Simulation summary

## intermetallic AlPb3 (space group Pm-3m, cubic)
GGA-PBE results
bulk modulus: 41 GPa

## intermetallic RuGa (space group R-3m, rhombohedral)
GGA-PBEsol results
bulk modulus: 230 GPa

## zinc-blende AlP (space group F-43m), at 8 GPa
HSE06 results
calculated band gap: 2.21 eV
lab value: AlP (F-43m) at ambient pressure: band gap 2.45 eV (300 K, indirect absorption edge)

## alpha-gallium
GGA-PBEsol results
lowest optical phonon at the zone centre (negative if imaginary): 63.46 cm⁻¹
electron-phonon coupling constant λ: 0.439
electrons' mean free path at 300 K: 12.76 nm
lab value: electron–phonon coupling constant 0.4

## magnesium cadmium telluride MgCd2Te3 (space group P3m1, trigonal)
r²SCAN results
mean electron mass: 0.13 electron masses

## germanium carbide (space group R-3m, rhombohedral), uniaxial strain ∥ [1-100]: +3%, transverse dimensions constant
GGA-PBEsol results
hole mass (harmonic mean over directions): 0.287 m_e
energy relative to the unstrained cell: 11.79 meV/atom
uniaxial stress, positive in tension: 10.66 GPa

## GaAl2PAs2 (space group Cm, monoclinic)
PET-OMAD-S (machine-learned potential) results
bulk modulus: 71 GPa

## intermetallic NiPtAl (space group I4mm, tetragonal)
GGA-PBEsol results
lowest optical phonon at the zone centre (negative if imaginary): 134.3 cm⁻¹